rhombohedral tribarium tungstate (space group R-3) by DFT (r2SCAN) => static dielectric constant 34
monoclinic TiPN<sub>3</sub> (space group Cc) by DFT (r2SCAN) => static dielectric constant 14
ilmenite cadmium titanium oxide (space group R-3) by DFT (r2SCAN) => static dielectric constant 21 [observed: static permittivity 20 (powder, along c, infrared reflectance)]
MgZn2P2 (space group P-3m1) by DFT (r2SCAN) => static dielectric constant 26
TaOCl2 (space group C2/m) by HSE06+D3 => static dielectric constant 24
orthorhombic Rb<sub>5</sub>K<sub>7</sub>Se<sub>6</sub> (space group Amm2) by r2SCAN+rVV10 => static dielectric constant 13
orthorhombic lithium tetrafluoroberyllate (space group Ama2) by r2SCAN+rVV10 => static dielectric constant 3
rock-salt SrO (space group Fm-3m) by DFT (r2SCAN) => static dielectric constant 17 [observed: static permittivity 13]
rhombohedral KBaTiTaO<sub>6</sub> (space group R3m) by DFT (r2SCAN) => static dielectric constant 72
orthorhombic CsBaSb (space group Pnma) by r2SCAN+rVV10 => static dielectric constant 12
monoclinic Na<sub>3</sub>LuTiO<sub>5</sub> (space group C2/m) by hybrid DFT (HSE06) => static dielectric constant 27
monoclinic BiCdO<sub>2</sub>I (space group P2<sub>1</sub>/m) by r2SCAN+D4 => static dielectric constant 15